Formula  Space group  observed  Functional  Computed band gap [eV]
Ba2GdInSe5  Cmc21  band gap = 2.24 eV (diffuse reflectance)  HSE  2.01
triclinic SiH₃Te  #2  -  HSE  0.53
Ca3TeO6  R3  -  HSE  5.26
LaInSe2  R-3m  -  HSE  1.43
HfMn2Pd9  P4/mmm  -  r²SCAN  0.00
monoclinic Y₆BiP₃Se₂  #12  -  r²SCAN  0.00
LiSbO2  P21/c  -  HSE  4.17
orthorhombic Mg₆ZnBi  #38  -  r²SCAN  0.00